Calculated properties

Task: estimate the PBEsol result for YSc6N7 (space group No. 166).
Answer: cell volume per atom 12 Å³/atom

Task: estimate the PBE+D3(BJ) result for AlB7N8 (space group No. 187) (at 1 GPa).
Answer: cell volume per atom 10 Å³/atom

Task: estimate the PET-MAD-S 1.6 (machine-learned potential) result for Li4PbSe2I2 (space group P4/mmm) (+1.2% uniaxial strain along [100]).
Answer: cell volume per atom 28 Å³/atom

Q: What does PBE give for MnZn5O6 (space group No. 156) (-1.5% uniaxial strain along [11-20])?
A: The cell volume per atom is 13 Å³/atom.

Q: What does revPBE give for ordered InP0.5As0.5 (space group No. 115)?
A: The cell volume per atom is 28 Å³/atom.

Q: What does PET-OMAD-S (machine-learned potential) give for PtCu5Al2 (space group No. 166) (at 2 GPa)?
A: The cell volume per atom is 12 Å³/atom.

In experiments on IrO2 (P42/mnm) at ambient pressure, the volume is 10.68 Å³/atom (diffraction).
Q: What does vdW-DF2 give for rutile-type iridium oxide (at 2 GPa)?
A: The cell volume per atom is 12 Å³/atom.

In the lab, Cu (Fm-3m) shows a volume of 11.60 Å³/atom (diffraction).
Q: What does GFN1-xTB (tight binding) give for copper (space group No. 139)?
A: The cell volume per atom is 14 Å³/atom.

Q: What does PET-OMat-S (machine-learned potential) give for CSi7 (space group No. 215)?
A: The cell volume per atom is 18 Å³/atom.

Task: estimate the r2SCAN result for LiAu2Sb2 (space group No. 139) (at 0.5 GPa).
Answer: cell volume per atom 25 Å³/atom

Q: What does r2SCAN give for SnPbGe2 (space group No. 31) (-1% biaxial strain in the (001) plane)?
A: The cell volume per atom is 30 Å³/atom.

Task: estimate the WC result for ordered SnS0.5Se0.5 (space group No. 123).
Answer: cell volume per atom 26 Å³/atom

Q: What does PET-MAD-S 1.6 (machine-learned potential) give for ordered Nb0.5Ta0.5C (space group No. 123)?
A: The cell volume per atom is 11 Å³/atom.

In experiments on PtFe (P4/mmm), the volume is 13.70 Å³/atom (diffraction).
Task: estimate the EAM (force field) result for PtFe (space group No. 221) (remark: not the ground state).
Answer: cell volume per atom 12 Å³/atom

Q: What does PBE+D3(BJ) give for CdSn3Cu2O6 (space group No. 99)?
A: The cell volume per atom is 15 Å³/atom.

Task: estimate the MACE-MPA-0+D3(BJ) (machine-learned potential) result for lutetium niobate (space group No. 13) (+0.75% biaxial strain in the (001) plane).
Answer: cell volume per atom 12 Å³/atom

Task: estimate the PBEsol result for MgAl4HfN6 (space group No. 8).
Answer: cell volume per atom 11 Å³/atom

Q: What does PBE+D3(BJ) give for ordered Cd0.5Hg0.5Te (space group No. 187) (started as P-6m2) (remark: doubtful: it relaxed to a cell whose proportions differ from the given one's by over 8%)?
A: The cell volume per atom is 34 Å³/atom.

Q: What does PET-OMat-S (machine-learned potential) give for Sc2AlN3 (space group No. 139)?
A: The cell volume per atom is 11 Å³/atom.

Task: estimate the PET-MAD-S 1.6 (machine-learned potential) result for ordered Ga0.25Al0.75P0.25Sb0.75 (space group No. 8).
Answer: cell volume per atom 27 Å³/atom

Q: What does PBE give for ZrMoS8 (space group No. 89)?
A: The cell volume per atom is 19 Å³/atom.

Task: estimate the PBE result for wolframite-type scandium tantalate.
Answer: cell volume per atom 12 Å³/atom

Task: estimate the PBEsol result for Al4NPSb2 (space group No. 160).
Answer: cell volume per atom 22 Å³/atom

Task: estimate the PBEsol result for InBP2 (space group No. 156).
Answer: cell volume per atom 18 Å³/atom